## K₃Tb(PO₄)₂ (P2₁/m, monoclinic)
G0W0 with the Bethe-Salpeter equation (from r²SCAN) results
remark: 4f levels left out
calculated E_g^opt (G0W0+BSE): 7.61 eV
energy of the lowest-lying direct excitonic state at the G₀W₀+BSE level: 7.67 eV
calculated exciton binding energy E_b accounted for in the optical band gap: 0.94 eV

## Yb₃Mg₂Ga (P-3m1, trigonal)
DFT (r2SCAN) results
net spin moment: 0.00 μ_B/atom

## NaBC (P6₃/mmc, hexagonal)
DFT (r2SCAN) results
high-frequency dielectric constant: 7.79

## PbPtF₆ (R-3, rhombohedral)
hybrid DFT (HSE06) results
net spin moment: 0.00 μ_B/atom

## Cs2SiP2 (Ibam)
HSEsol results
calculated energy gap: 1.97 eV

## Be2ReO3(CN)3 (R3)
DFT (r2SCAN) results
net spin moment: 0.00 μ_B/atom

## Hf₂Zr₃SnSb₃ (Cmcm, orthorhombic)
r²SCAN+rVV10 results
atomic volume: 21.8 Å³ per atom

## Rb2KYF6 (R-3)
DFT (r2SCAN) results
net spin moment: 0.00 μ_B/atom

## triclinic silver dimolybdate
r²SCANh results
atomic volume: 13.3 Å³ per atom
measured: volume = 13.36 Å³/atom (diffraction)

## Ba₃Lu₂WO₉ (P-3m1, trigonal)
r²SCANh results
calculated energy gap: 3.59 eV

## YbLu₂Te₄ (R-3m, rhombohedral)
r²SCAN+rVV10 results
net spin moment: 0.00 μ_B/atom

## skippenite (Bi₂TeSe₂) (R-3m, rhombohedral)
r²SCAN+D4 results
net spin moment: 0.00 μ_B/atom